First-principles data

When Ga2MgTh2 in P4/mbm, no. 127 is calculated with DFT (r2SCAN), the mass per unit volume is 8.29 g cm⁻³, the decomposition energy ΔE_d (compound minus competing phases) is -36 meV/atom, the atomisation energy per atom is 4.38 eV atom⁻¹ and the electronic density of states at the Fermi level N(E_F) is 0.47 per eV per atom. When MgZr3N in Pm-3m is calculated with revTPSS, the E_form is -0.8 eV atom⁻¹. When SrSi2 (P4132) is measured, the smallest direct gap is 0.04 eV (polycrystal, interband onset in infrared optical conductivity). We ran hybrid DFT (HSE06) on SrSi2 in Pnma, no. 62 and found that its calculated smallest direct band-gap energy E_g,dir is 1.20 eV. When Al2RhMn in I4/mmm, no. 139 is calculated with r²SCAN+rVV10, the E_form is -0.7 eV atom⁻¹. When the (0001) facet of Ge5Te6 in R-3m, no. 166 is calculated with r²SCAN+D4, the vacuum work function is 4.9 eV. When ordered AgIn0.5Ga0.5Se2 in I-4, no. 82 is calculated with r²SCAN+rVV10, the E_form is -0.5 eV atom⁻¹. When the (101) facet of Hf8Cr8ZnAg7S32 in Fmm2, no. 42 is calculated with DFT (r2SCAN), the specific surface energy is 0.6 J m⁻². We ran hybrid DFT (HSE06) on ScBiSe3 in P21/m, no. 11 and found that its calculated smallest direct band-gap energy E_g,dir is 1.76 eV, its calculated band gap with SOC is 0.94 eV, its mass per unit volume is 5.67 g cm⁻³ and its decomposition energy ΔE_d (compound minus competing phases) is 20 meV/atom.